crystal	symmetry	system	observed	method	remark	result
ZrNbO4 (zirconium niobium oxide)	No. 115	-	-	PBE	-	energy of formation -2.82 eV per atom
Nb2O5 (niobium oxide)	No. 65	-0.8% strain applied along the [100] axis	unstrained Nb2O5 (orthorhombic, Pbam): band gap = 3.5 eV	PBE	-	calculated smallest direct gap 2.162 eV
Ru-Ni-Al compound RuNiAl2	No. 123	(001)-plane biaxial strain: -3%	-	PBEsol	-	lowest optical phonon at the zone centre (negative if imaginary) 180.8 cm⁻¹
rock-salt TiN	Fm-3m	+0.5% uniaxial strain along [110]	-	PET-OMAD-S (machine-learned potential)	-	lowest optical phonon at the zone centre (negative if imaginary) 530.3 cm⁻¹
CaFeF5 (calcium iron fluoride)	No. 14	-	-	r2SCAN	-	net moment 0.00 μB per atom
Ca3RhCrO6 (calcium rhodium chromium oxide)	No. 167	-	-	r2SCAN	-	net moment 0.00 μB per atom
AlIn2GaO6 (aluminum indium gallium oxide)	No. 146	(0001)-plane biaxial strain: -4.5%	-	PBE+D3(BJ)	-	volume 10.5 Å³ per atom
Co3RuSiGe	Pm	-	-	revPBE	-	density of states within about 0.4 eV of the Fermi level 1.043 states/eV per atom; spin polarisation near the Fermi level -13.00 %; largest spin moment on one atom 0.779 μB
HgZnSe2 (mercury zinc selenide)	No. 156	-	-	PET-OMat-S (machine-learned potential)	-	bulk modulus 48 GPa
WMoS4 (tungsten molybdenum sulfide)	No. 51	pressurized to 4 GPa	-	PBE+D3(BJ)	-	volume 16.4 Å³ per atom
BaO (barium oxide)	No. 129	-	BaO (Fm-3m): density = 5.992 g/cm³	PBE	-	density 5.846 g/cm³; mean distance to the nearest neighbour 2.583 Å; lattice constant a 4.706 Å; lattice constant c 3.933 Å; shortest distance from Ba to another atom 2.583 Å
MgZnO2 (magnesium zinc oxide)	No. 156	(0001)-plane biaxial strain: -1.5%	Mg0.5Zn0.5O (alloy): band gap = 4.5 eV (film, metastable solid solution)	PBEsol	-	calculated band gap 1.25 eV
BiI3	-	sheet	-	LAK	-	electron affinity 3.83 eV
cubic SrSnO3	-	-	SrSnO3 (orthorhombic, Pnma): density = 6.56 g/cm³ (powder, X-ray density)	PBEsol	-	density 6.316 g/cm³; mean distance to the nearest neighbour 2.197 Å; lattice constant a 4.059 Å; mean distance from the Sn site to its 6 nearest neighbours 2.029 Å
4H-SiC	-	(0001)-plane biaxial strain: -0.8%	unstrained SiC (4H, P63mc): hole mass = 1 m_e (density-of-states)	GFN1-xTB (tight binding)	-	hole mass (harmonic mean over directions) 1.028 m_e; energy relative to the unstrained cell 2.237 meV/atom; mean in-plane stress, positive in tension -4.021 GPa
Nb2CO2	-	sheet, +2% biaxial strain in its plane	-	MACE-MPA-0 (machine-learned potential)	-	energy relative to the unstrained cell 12.65 meV/atom; mean in-plane stress, positive in tension 5.670 N/m
Hg4S2SeTe	No. 47	-	-	PET-OMAD-S (machine-learned potential)	-	volume 22.7 Å³ per atom
Ti3C2Si MAX phase	-	-	-	SevenNet-l3i5 (machine-learned potential)	-	energy of formation -0.90 eV per atom
Nb-Mo compound NbMo	No. 221	-	-	PBEsol	without LO-TO splitting	top optical phonon 258 cm⁻¹
zinc-blende InSb	-	-	volume = 33.85 Å³/atom (diffraction)	r2SCAN	-	volume 35.2 Å³ per atom
YNbO4 (yttrium niobium oxide)	No. 13	(010)-plane biaxial strain: -1%	unstrained YNbO4 (M fergusonite (monoclinic), C2/c): highest zone-centre phonon = 832 cm⁻¹ (Raman-active modes only, Raman spectroscopy)	PBEsol	without LO-TO splitting	top optical phonon 804 cm⁻¹
Hf2Ge	I4/mcm	+3% biaxial strain in the (100) plane	-	SCAN	-	density of states within about 0.2 eV of the Fermi level 0.429 states/eV per atom
AgAlPt3O8 (silver aluminum platinum oxide)	No. 160	(0001)-plane biaxial strain: +1%	-	MACE-MPA-0+D3(BJ) (machine-learned potential)	-	volume 12.0 Å³ per atom
ZnO	P42/mnm	-	ZnO (P63mc): band gap = 3.44 eV (0 K)	vdW-DF2	-	calculated smallest direct gap 0.968 eV